Calculated properties

When NiAs-type niobium(II) sulfide (space group P6₃/mmc) (+1.5% axial strain in the [11̄00] direction) is calculated with DFT (PBEsol), the volume is 15 Å³ per atom. Measurements on unstrained NbS (P63/mmc) find a volume of 15.42 Å³/atom (diffraction). When tetragonal Cu₂CaGeTe₄ (space group I4̄2m) is calculated with hybrid DFT (HSE06), the computed band gap is 1.4 eV. We ran r2SCAN+D3(BJ) on monoclinic CuAgSbO₃ (space group Pc) (under an applied pressure of 10 GPa) (remark: doubtful) and found that its hole mass (harmonic mean over directions) is 2.537 m_e. We ran DFT (r2SCAN) on rhombohedral TlSbF₆ (thallium(I) hexafluoroantimonate) (space group R3̄) and found that its volume is 16 Å³ per atom. When trigonal Ga₆P₂AsSb₃ (space group P3m1) is calculated with DFT (PBEsol), the volume is 25 Å³ per atom. We ran DFT (PBEsol) on B2 NiMn (space group Pm3̄m) (biaxial ε_∥ = +1%, (001) plane) and found that its volume is 12 Å³ per atom. When unstrained NiMn (Pm-3m) is measured, the volume is 13.23 Å³/atom (diffraction). When tetragonal FeNi₂Ga (space group P4/mmm) is calculated with PBEsol+SOC, the density of states within about 0.2 eV of the Fermi level is 0.915 states/eV per atom, the largest spin moment on one atom is 2.398 μB and the largest orbital moment on one atom, in size is 0.088 μB. When HfFeIr6 (space group Fm-3m) is calculated with MS1 (remark: not the ground state; doubtful: it includes the strain energy of another functional's geometry), the formation energy is -0.3 eV per atom. We ran PBEsol+DMFT on tetragonal Hf₃Ni (space group I4/mmm) and found that its largest lasting moment of a d shell in the paramagnet is 0.079 μB, its largest instantaneous moment of a d shell is 1.066 μB and its mass enhancement of the quasiparticles is 1.074. When rhombohedral MgTi₃Fe₄ (space group R3̄m) is calculated with DFT (PBEsol), the transverse speed of sound in a polycrystal is 3.588 km/s and the elastic Debye temperature is 513.0 K. When tetragonal Cs₂MnBr₄ (cesium tetrabromomanganate) (space group I4/mmm) is calculated with MACE-MPA-0 (machine-learned potential) (remark: not the ground state; without LO-TO splitting), the highest zone-center phonon is 144 cm⁻¹. We ran DFT (r2SCAN) on orthorhombic YNiMn (space group Pmma) and found that its density of states within about 0.2 eV of the Fermi level is 1.147 states/eV per atom.